First-principles data

According to r²SCAN+D3(BJ), MoReS₄ (space group Pm, No. 6) (under uniaxial strain of -1% in the [100] direction) has an average volume per atom of 17.6 A^3/atom. According to PET-MAD-S 1.6 (machine-learned potential), InAlAsSb (space group Pmm2) has an average volume per atom of 28.7 A^3/atom. At the revPBE+D3 level, rhombohedral Sb₂Se₃ (space group R3̄m, No. 166) shows an average volume per atom of 28.2 A^3/atom. As measured, Sb2Se3 (Pnma) has a volume of 27.09 Å³/atom (diffraction). According to LDA, SnGeC6 (space group P-42m) has an average volume per atom of 9.3 A^3/atom. At the optB88-vdW level, β-In2Se3 (space group R-3m) shows an average volume per atom of 26.7 A^3/atom. When In2Se3 (R-3m) is measured, the volume is 27.85 Å³/atom (diffraction). At the PET-MAD-S 1.6 (machine-learned potential) level, hexagonal-diamond Ge (space group P63/mmc) (-0.5% uniaxial strain along [11-20]) shows an average volume per atom of 23.0 A^3/atom. In the lab, unstrained Ge (Fd-3m) shows a volume of 22.64 Å³/atom (298 K, diffraction). According to PET-OMat-S (machine-learned potential), ZrSi₂Ge₃ (space group P3m1, No. 156) has an average volume per atom of 24.1 A^3/atom. According to GGA-PBE, Ag₂SeP (space group R3̄m, No. 166) (at a pressure of 2.5 GPa) has an average volume per atom of 18.9 A^3/atom. At the optB88-vdW level, ordered PtSi₀.₂₅Ge₀.₇₅ (space group Pm, No. 6) (biaxial ε_∥ = +2%, (001) plane) shows an average volume per atom of 17.2 A^3/atom. According to r²SCAN+D4, wurtzite AlN (space group P63mc) has an average volume per atom of 10.3 A^3/atom. Experimentally, it has a volume of 10.43 Å³/atom (diffraction). At the MEAM (force field) level, hcp Cu (space group P63/mmc) shows an average volume per atom of 11.8 A^3/atom. When Cu (Fm-3m) is measured, the volume is 11.49 Å³/atom (180 K, diffraction). At the SevenNet-0 (machine-learned potential) level, Sr₂RuNbO₆ (space group P4/mmm, No. 123) (under uniaxial strain of -1% in the [001] direction) shows an average volume per atom of 13.1 A^3/atom. According to LDA, Hg₂NF (space group R3m, No. 160) has an average volume per atom of 17.7 A^3/atom. According to r²SCAN, ordered Ta₀.₅Nb₀.₅C (space group R3̄m, No. 166) (under uniaxial strain of +1.5% in the [0001] direction) has an average volume per atom of 11.3 A^3/atom. According to SevenNet-l3i5 (machine-learned potential), ScInGa₂O₆ (space group Cm, No. 8) has an average volume per atom of 12.4 A^3/atom. At the GGA-PBEsol level, Sr₂HfTiO₆ (space group P4/mmm, No. 123) (at a pressure of 2.5 GPa) shows an average volume per atom of 12.7 A^3/atom. At the r²SCAN level, LiInTe₂ (space group R3m, No. 160) shows an average volume per atom of 33.1 A^3/atom. According to GGA-PBEsol, PtNi₇Ge₂Si₆ (space group Pm, No. 6) (biaxial ε_∥ = +1.2%, (010) plane) has an average volume per atom of 12.7 A^3/atom. According to GGA-PBEsol, BaSrHf₂O₆ (space group P4/mmm, No. 123) (under uniaxial strain of -1% in the [110] direction) has an average volume per atom of 14.0 A^3/atom. At the r²SCAN level, NbWTi₂O₈ (space group Cm, No. 8) (biaxial ε_∥ = +0.5%, (001) plane) shows an average volume per atom of 12.5 A^3/atom. At the GGA-PBEsol level, WSeO₆ (space group Pmm2, No. 25) shows an average volume per atom of 13.4 A^3/atom. At the r²SCAN level, Sc₂AlP₃ (space group P6̄m2, No. 187) (at a pressure of 2.5 GPa) shows an average volume per atom of 17.9 A^3/atom. According to MACE-MPA-0+D3(BJ) (machine-learned potential), Bi3SbTe6 (space group Pm) (+3% biaxial strain in the (001) plane) has an average volume per atom of 34.0 A^3/atom. At the LDA level, Ba₂TiSbS₆ (space group P3̄m1, No. 164) shows an average volume per atom of 23.2 A^3/atom. At the GGA-PBEsol level, InB2N3 (space group Cmc21) (+1.5% biaxial strain in the (100) plane) shows an average volume per atom of 8.5 A^3/atom. According to PET-MAD-S 1.6 (machine-learned potential), HfZrVN3 (space group P-3m1) (P-3m1 order with 0% unlike pairs) has an average volume per atom of 10.8 A^3/atom. According to rev-vdW-DF2, H2CoO2 (space group P-3m1) (-1.5% biaxial strain in the (0001) plane) has an average volume per atom of 7.6 A^3/atom. At the GGA-PBEsol level, Ca₃TiO₅ (space group I4/mcm, No. 140) shows an average volume per atom of 12.9 A^3/atom. According to PBE+U, Gd₂CO₅ (space group Cmcm, No. 63) has an average volume per atom of 13.0 A^3/atom. At the GGA-PBEsol level, Sc3Al2InN6 (space group P-1) (P-1 order with 36% unlike pairs) shows an average volume per atom of 10.6 A^3/atom. At the GGA-PBE level, VMoP2 (space group P-6m2) shows an average volume per atom of 14.3 A^3/atom. At the PBE+U level, Gd2Cr3Mn9As7 (space group P-6) shows an average volume per atom of 14.9 A^3/atom.